At the DFT-r2SCAN level, SrGa2 in I41/amd shows a crystallographic density Dx of 5.003 g cm⁻³, a mean NN distance of 2.824 angstrom, a length of lattice vector a of 4.436 angstrom, a lattice constant c of 15.32 angstrom and a mean distance between the gallium site and the 3 closest atoms of 2.557 angstrom.

At the DFT (LDA) level, KYO₂ in P6₃/mmc shows a volume per atom of 15.1 Å³/atom.

According to DFT-PBEsol, RuAu₃ in Pm3̄m has an intrinsic resistivity at 300 K of 32.5 uOhm cm.

According to PET-OMat-S (machine-learned potential), Al2AsP in C222 has a volume per atom of 22.1 Å³/atom.

According to DFT-r2SCAN, α-Sr₂VO₄ in I4/mmm (+3% biaxial strain in the (001) plane, other dimensions held) has an electronic density of states near the Fermi level (within about 0.2 eV) of 0.425 states/eV per atom, a spin polarization ratio near the Fermi energy of 99.91 %, a largest local spin magnetic moment μ_spin of 0.889 Bohr magnetons, a total energy per atom referenced to zero strain of 22.95 meV/atom and a mean in-plane stress (negative in compression) of 7.896 GPa.

According to MACE-MPA-0 (machine-learned potential), ordered Sr₀.₅Ca₀.₅O in I4₁/amd (-3% uniaxial strain along [110]) has a volume per atom of 15.6 Å³/atom.

At the DFT-r2SCAN level, ZrCuGe in P6̄2m shows a volume per atom of 16.2 Å³/atom.

According to DFT-HSE06, Li₃TaSe₄ in P4̄3m has a calculated Eg of 3.56 eV.

At the DFT-PBEsol level, Ta2GeSi3 in P4/nmm (remark: without LO-TO splitting) shows a highest optical phonon frequency at Γ of 339 cm^-1.

According to DFT-PBEsol, hcp Al has an intrinsic resistivity at 300 K of 2.8 uOhm cm. In the lab, Al (fcc, Fm-3m) shows a resistivity of 2.67 μΩ cm (293 K).

At the r2SCAN+SOC level, ZnAsP in I2₁2₁2₁ shows a hole conductivity effective mass (directional harmonic mean) of 0.242 m_0.

According to DFT-HSE06, Zr₂P₂O in C2/m (-2% biaxial strain in the (100) plane) has an electronic density of states near the Fermi level (within about 0.2 eV) of 0.112 states/eV per atom, a total energy per atom referenced to zero strain of 11.16 meV/atom and a mean in-plane stress (negative in compression) of -4.928 GPa.

At the DFT-HSE06 level, Rb2Sc2F4Br3Cl in I4mm (-4.5% biaxial strain in the (001) plane) shows a calculated Eg^dir of 5.115 eV.

At the DFT (LDA) level, VMo3Cu4Al4 in I4mm shows an electronic density of states near the Fermi level (within about 0.4 eV) of 0.489 states/eV per atom.

According to DFT-HSE06, ordered Zn₂Se₀.₅S₀.₅Po in I4̄ (+2% uniaxial strain along [110]) has a lowest zone-centre optic mode frequency (negative when imaginary) of 52.77 cm^-1.

At the DFT-r2SCAN level, Cu2GaAlOSe3 in P1 (remark: without LO-TO splitting) shows a highest optical phonon frequency at Γ of 669 cm^-1.

According to PBEsol+D3(BJ)-ATM, Cs₂SnCl₄I₂ in I4/mmm has an elastic stiffness constant C44 of 9.65 GPa, a highest phonon frequency at q = 0 for the cell used in the calculation of 281.9 cm^-1, a Poisson's ratio from the Hill-averaged bulk and shear moduli of 0.317, a polycrystalline P-wave velocity of 2.436 km/s, a vt (polycrystal) of 1.262 km/s and a θD^el of 131.8 K.

At the SevenNet-l3i5 (machine-learned potential) level, BaSi2 in P4332 (+1.5% uniaxial strain along [001], other dimensions held) (remark: without LO-TO splitting) shows a highest optical phonon frequency at Γ of 227 cm^-1. When BaSi2 (orthorhombic, Pnma) is measured, the highest zone-centre phonon is 486 cm⁻¹ (film, Raman microscopy).

At the PET-OMat-S+D3(BJ) (machine-learned potential) level, ordered Ca₂MgS₀.₅Se₂.₅ in C2/m shows a vt (polycrystal) of 3.117 km/s and a θD^el of 360.9 K.

According to DFT-r2SCAN, ScHf₃N₄ in Cmmm (on the lattice of ScTi3N4) has a λep of 0.492 and an average distance an electron travels between collisions at 300 K of 10.23 nm.

According to PET-OMat-S (machine-learned potential), EuMn₂Sb₂ in P3̄m1 (remark: not the ground state; without LO-TO splitting) has a highest optical phonon frequency at Γ of 183 cm^-1.

At the AFQMC level, AlSb in F4̄3m shows a B0 of 63 GPa. Experiment gives AlSb (F-43m) a bulk modulus of 56 GPa.

According to AM05, BaVO₂H in P4/mmm has an electronic density of states near the Fermi level (within about 0.2 eV) of 0.402 states/eV per atom, a spin polarization ratio near the Fermi energy of 50.05 % and a largest local spin magnetic moment μ_spin of 1.641 Bohr magnetons.

At the BLYP level, LaAuO2 in R-3m (+1.5% biaxial strain in the (0001) plane, other dimensions held) shows a total energy per atom referenced to zero strain of 5.661 meV/atom and a mean in-plane stress (negative in compression) of 2.687 GPa.

At the MACE-MPA-0 (machine-learned potential) level, GaAlBSb₃ in Imm2 shows a volume per atom of 25.6 Å³/atom.

At the MACE-MPA-0 (machine-learned potential) level, CaRuO4 in I41/a (+0.5% biaxial strain in the (001) plane) shows a lowest zone-centre optic mode frequency (negative when imaginary) of 77.43 cm^-1.

At the DFT-PBEsol level, ZrAuPb in P6̄m2 shows a B0 of 107 GPa.

At the r2SCAN+rVV10 level, Ti₃C₂Ga MAX phase shows an enthalpy of formation of -0.98 eV per atom.

According to PET-OMat-S (machine-learned potential), Cd₃Zn₃S₂Se₄ in P3m1 has a B0 of 51 GPa.

According to rev-vdW-DF2, AlSbSiSe in P3m1 has a volume per atom of 27.3 Å³/atom.

According to DFT-HSE06, MgZnSe2 in Pna21 has a B0 of 55 GPa.

At the rVV10 level, 2H-NbSe₂ (+4.5% biaxial strain in the (0001) plane, other dimensions held) (remark: without LO-TO splitting) shows a highest optical phonon frequency at Γ of 243 cm^-1.